Calculated properties

At the DFT-PBEsol level, MgGa3 (Pm-3m) shows a lowest optical phonon at the zone centre (negative if imaginary) of 98.68 cm⁻¹. At the PBE+D3(BJ) level, InGaS2 (P63mc) shows a lowest optical phonon at the zone centre (negative if imaginary) of 21.36 cm⁻¹. At the DFT-PBEsol level, tetragonal MgTaNbO6 (P42nm, #102) ((001) biaxial strain, ε = +2.25%) shows a lowest optical phonon at the zone centre (negative if imaginary) of -49.73 cm⁻¹, a mean electronic relative permittivity of 5.515, a long-wavelength refractive index (mean over directions) of 2.348 and a birefringence (extraordinary less ordinary index) of 0.095. At the DFT (LDA) level, SnGeSeTe (Pmm2) (-0.75% biaxial strain in the (001) plane) shows a lowest optical phonon at the zone centre (negative if imaginary) of 37.39 cm⁻¹. According to GFN1-xTB (tight binding), a two-dimensional crystal of carbon (C) (in-plane uniaxial ε = +4%, ⊥ shortest lattice translation) has a lowest optical phonon at the zone centre (negative if imaginary) of 781.4 cm⁻¹. At the PET-MAD-S 1.6 (machine-learned potential) level, monoclinic Hf2Ti3NbN6 (C2/m, #12) shows a lowest optical phonon at the zone centre (negative if imaginary) of -103.2 cm⁻¹. According to DFT-PBE, trigonal ordered GaP0.5As0.5 (P3m1, #156) has a lowest optical phonon at the zone centre (negative if imaginary) of 65.53 cm⁻¹. At the DFT-PBEsol level, cubic dilithium oxide (Li2O) (Fm-3m, #225) ((111) biaxial strain, ε = -1.6%) shows a lowest optical phonon at the zone centre (negative if imaginary) of 443.2 cm⁻¹ and a mean electronic relative permittivity of 2.951. In experiments on unstrained Li2O (Fm-3m), the electronic permittivity is 2.68 (infrared reflectivity). According to MACE-MPA-0 (machine-learned potential), cubic Li2NaPb (Fm-3m, #225) has a lowest optical phonon at the zone centre (negative if imaginary) of 124.8 cm⁻¹. According to GFN1-xTB (tight binding), wurtzite Si0.5Ge0.5 (ε_biax = +3% in the (0001) plane, all other strains zero) has a lowest optical phonon at the zone centre (negative if imaginary) of 66.53 cm⁻¹. At the PBE+D3(BJ) level, InGaSe2 (P-6m2) shows a lowest optical phonon at the zone centre (negative if imaginary) of 11.37 cm⁻¹. At the MACE-MPA-0 (machine-learned potential) level, monoclinic ordered Ga0.75In0.25Sb (Cm, #8) shows a lowest optical phonon at the zone centre (negative if imaginary) of 42.70 cm⁻¹. According to DFT-PBE, trigonal Se (P3121) has a lowest optical phonon at the zone centre (negative if imaginary) of 87.19 cm⁻¹. At the SevenNet-0 (machine-learned potential) level, tetragonal LiBeAs (P4/nmm, #129) shows a lowest optical phonon at the zone centre (negative if imaginary) of 76.80 cm⁻¹. According to DFT-PBEsol, w-indium mononitride has a lowest optical phonon at the zone centre (negative if imaginary) of 83.74 cm⁻¹. At the DFT-PBEsol level, rhombohedral ordered Sc0.5Ga0.5N (R-3m, #166) shows a lowest optical phonon at the zone centre (negative if imaginary) of 134.1 cm⁻¹.